Simulation summary

crystal, space group, case, functional, remark, result, experiment
VCrO4-III, -, biaxially strained by +2.4% in the (010) plane, PBEsol, not the ground state, magnetic moment per atom 0.50 μB per atom, -
TiSi3C4, P3m1, -1.5% uniaxial deformation along [11-20], PET-OMAD-S (machine-learned potential), -, V/N 10.9 Å^3/atom, -
CuGaS2, P4/mmm, -, PET-OMat-S (machine-learned potential), -, "elastic stiffness constant C44 42.70 GPa; Poisson's ratio (Voigt–Reuss–Hill average) 0.295; aggregate compressional wave velocity VP 5.237 km s⁻¹; speed of sound (shear waves, polycrystal) 2.825 km s⁻¹; Debye temperature (elastic) 372.7 K", CuGaS2 (I-42d): Debye temperature 356 K (limit T to 0 K)
In3AsSb2, Cm, ordered P1 structure with 50% unlike-atom pairs, PBE, -, V/N 34.1 Å^3/atom, -
ordered AlP0.8As0.2, Imm2, -, PBE+D3(BJ), doubtful, effective mass of electrons 0.32 m₀, -
Pd2TiTaSi4, Pm, under 10 GPa pressure, PBE, -, density of states within about 0.2 eV of the Fermi energy 0.406 states/eV per atom, -
rock-salt LaS, Fm-3m, -, PW91, -, "elastic stiffness constant C44 23.49 GPa; Poisson's ratio (Voigt–Reuss–Hill average) 0.285; aggregate compressional wave velocity VP 4.935 km s⁻¹; speed of sound (shear waves, polycrystal) 2.705 km s⁻¹; Debye temperature (elastic) 304.2 K", "Debye temperature 276 K (calorimetric, low-temperature specific heat)"
NiCo2Fe3, P4/mmm, -, LDA, -, density of states within about 0.2 eV of the Fermi energy 0.960 states/eV per atom; spin polarisation of the electronic states near the Fermi level -70.21 %; largest local spin magnetic moment μ_spin 2.695 μ_B, -